Q: What does r²SCAN give for MgHg<sub>4</sub>Te<sub>5</sub> (I-4m2, tetragonal)?
A: The density is 6.918 g/cm³, the mean distance to the nearest neighbour is 2.831 Å, the lattice constant a is 4.652 Å, the lattice constant c is 32.50 Å and the mean distance from the Te site to its 4 nearest neighbours is 2.837 Å.

Q: What does r²SCAN give for NiSi2 (Fm-3m) (+3% uniaxial strain along [110])?
A: The density is 4.839 g/cm³, the mean distance to the nearest neighbour is 2.327 Å, the shortest distance from Si to its first shell of neighbours is 2.327 Å, the longest distance from Si to its first shell of neighbours is 2.353 Å and the mean transverse strain is -1.007 %.
In the lab, unstrained NiSi2 (cubic, Fm-3m) shows a density of 4.83 g/cm³ (298 K).

Q: What does HSE give for KGaS2 (I4/mcm)?
A: The density is 3.031 g/cm³, the mean distance to the nearest neighbour is 2.514 Å, the lattice constant a is 7.781 Å, the lattice constant c is 6.259 Å and the mean distance from the S site to its 2 nearest neighbours is 2.309 Å.

Task: estimate the r²SCAN result for Mg<sub>3</sub>BeS<sub>4</sub> (R-3m, rhombohedral).
Answer: density 2.679 g/cm³, mean distance to the nearest neighbour 2.512 Å, lattice constant a 3.576 Å, lattice constant c 35.30 Å and mean distance from the Be site to its 6 nearest neighbours 2.426 Å

Task: estimate the r2SCAN+rVV10 result for SnSeS<sub>4</sub> (P2/m, monoclinic).
Answer: density 4.064 g/cm³, mean distance to the nearest neighbour 2.538 Å, lattice constant a 5.921 Å, lattice constant b 3.621 Å, lattice constant c 6.212 Å and β of the conventional cell 90.36 °

Task: estimate the r²SCAN result for NbCu2Al3 (P4/mmm).
Answer: density 5.898 g/cm³, mean distance to the nearest neighbour 2.603 Å, lattice constant a 2.898 Å, lattice constant c 10.09 Å and mean distance from the Cu site to its 8 nearest neighbours 2.555 Å

Q: What does r²SCAN give for La<sub>2</sub>P (I4<sub>1</sub>/amd, tetragonal)?
A: The density is 4.992 g/cm³, the mean distance to the nearest neighbour is 2.918 Å, the lattice constant a is 5.897 Å, the lattice constant c is 11.82 Å and the mean distance from the La site to its 3 nearest neighbours is 2.938 Å.

Task: estimate the r²SCAN result for PdIr<sub>2</sub>Si<sub>2</sub> (P-3m1, trigonal).
Answer: density 12.58 g/cm³, mean distance to the nearest neighbour 2.426 Å, lattice constant a 4.030 Å, lattice constant c 5.134 Å and mean distance from the Pd site to its 6 nearest neighbours 2.569 Å

Task: estimate the r²SCAN result for HfSnS<sub>4</sub> (Pnc2, orthorhombic).
Answer: density 5.301 g/cm³, mean distance to the nearest neighbour 2.520 Å, lattice constant a 6.359 Å, lattice constant b 5.815 Å, lattice constant c 7.208 Å and mean distance from Sn to its 6 nearest neighbours 2.569 Å

Q: What does r²SCAN give for Fr<sub>2</sub>PdPtH<sub>4</sub> (Amm2, orthorhombic)?
A: The density is 6.777 g/cm³, the mean distance to the nearest neighbour is 2.068 Å, the lattice constant a is 5.398 Å, the lattice constant b is 5.775 Å, the lattice constant c is 11.81 Å and the mean distance from Pt to its 4 nearest neighbours is 1.692 Å.

Q: What does r²SCAN give for RhPTe (P213)?
A: The density is 7.798 g/cm³, the mean distance to the nearest neighbour is 2.453 Å, the lattice constant a is 6.062 Å and the mean distance from the Te site to its 4 nearest neighbours is 2.602 Å.

Task: estimate the r2SCAN+rVV10 result for TlCuS (P4/nmm, tetragonal).
Answer: density 8.112 g/cm³, mean distance to the nearest neighbour 2.616 Å, lattice constant a 3.855 Å, lattice constant c 8.264 Å and mean distance from the S site to its 4 nearest neighbours 2.389 Å
As measured, it has a = 3.922, c = 8.123 Å (X-ray diffraction).

Task: estimate the r²SCAN result for TaCu (P-6m2).
Answer: density 13.33 g/cm³, mean distance to the nearest neighbour 2.771 Å, lattice constant a 2.771 Å, lattice constant c 4.580 Å and mean distance from the Cu site to its 12 nearest neighbours 2.782 Å

Task: estimate the r²SCAN result for Na2ThPbSeS3 (Pm).
Answer: density 5.299 g/cm³, mean distance to the nearest neighbour 2.862 Å, lattice constant a 7.104 Å, lattice constant b 4.217 Å, lattice constant c 7.344 Å and β of the conventional cell 109.8 °

Q: What does r²SCAN give for BaSrMn<sub>2</sub>Sn<sub>2</sub>Sb<sub>2</sub> (Amm2, orthorhombic)?
A: The density is 5.747 g/cm³, the mean distance to the nearest neighbour is 2.944 Å, the lattice constant a is 5.234 Å, the lattice constant b is 4.901 Å, the lattice constant c is 18.38 Å and the mean distance from Ba to its 17 nearest neighbours is 3.880 Å.

Q: What does r²SCAN give for K2Mg2AsP (P21/m) (2 + 2 superlattice)?
A: The density is 2.496 g/cm³, the mean distance to the nearest neighbour is 2.904 Å, the lattice constant a is 7.668 Å, the lattice constant b is 4.493 Å, the lattice constant c is 8.986 Å and the β of the conventional cell is 90.03 °.

Q: What does r²SCAN give for InZn<sub>2</sub> (R-3m, rhombohedral)?
A: The density is 6.615 g/cm³, the lattice constant a is 4.103 Å, the lattice constant c is 12.69 Å and the mean distance from the Zn site to its 7 nearest neighbours is 2.738 Å.

Task: estimate the HSE result for SnPb3S8 (R-3).
Answer: density 5.027 g/cm³, mean distance to the nearest neighbour 2.373 Å, lattice constant a 9.816 Å, lattice constant c 11.84 Å, mean distance from Pb to its 6 nearest neighbours 2.992 Å and mean distance from Sn to its 6 nearest neighbours 2.935 Å

Q: What does r²SCAN give for SrLaCuGa (F-43m, cubic)?
A: The density is 5.627 g/cm³, the mean distance to the nearest neighbour is 3.255 Å, the lattice constant a is 7.517 Å and the mean distance from the Sr site to its 8 nearest neighbours is 3.255 Å.

Task: estimate the r²SCAN result for cubic perovskite SrFeO3 (Pm-3m) (+3% biaxial strain in the (110) plane).
Answer: density 5.436 g/cm³, mean distance to the nearest neighbour 2.083 Å, shortest distance from O to its first shell of neighbours 1.927 Å, longest distance from O to its first shell of neighbours 1.971 Å and strain normal to the (110) plane -1.683 %
When unstrained SrFeO3 (perovskite, Pm-3m) is measured, the density is 5.488 g/cm³ (from unit-cell volume).

Q: What does r²SCAN give for Ta3NbRu2 (Amm2)?
A: The density is 14.06 g/cm³, the mean distance to the nearest neighbour is 2.746 Å, the lattice constant a is 4.504 Å, the lattice constant b is 4.504 Å, the lattice constant c is 9.756 Å and the mean distance from Ta to its 14 nearest neighbours is 2.965 Å.

Q: What does GGA-PBEsol give for strontium zirconium trioxide (SrZrO<sub>3</sub>) (R3c, rhombohedral)?
A: The density is 5.466 g/cm³, the mean distance to the nearest neighbour is 2.171 Å, the lattice constant a is 5.816 Å, the lattice constant c is 14.11 Å and the mean distance from the Sr site to its 6 nearest neighbours is 2.706 Å.
As measured, SrZrO3 (Pnma) has a density of 5.45 g/cm³.

Task: estimate the r²SCAN result for BaZn (Cmcm).
Answer: density 4.827 g/cm³, mean distance to the nearest neighbour 2.969 Å, lattice constant a 5.355 Å, lattice constant b 11.29 Å, lattice constant c 4.612 Å and shortest distance from Zn to another atom 2.491 Å

Task: estimate the r²SCAN result for BaCuIn (P-6m2, hexagonal).
Answer: density 5.818 g/cm³, mean distance to the nearest neighbour 3.016 Å, lattice constant a 4.729 Å, lattice constant c 4.652 Å and mean distance from the Cu site to its 3 nearest neighbours 2.730 Å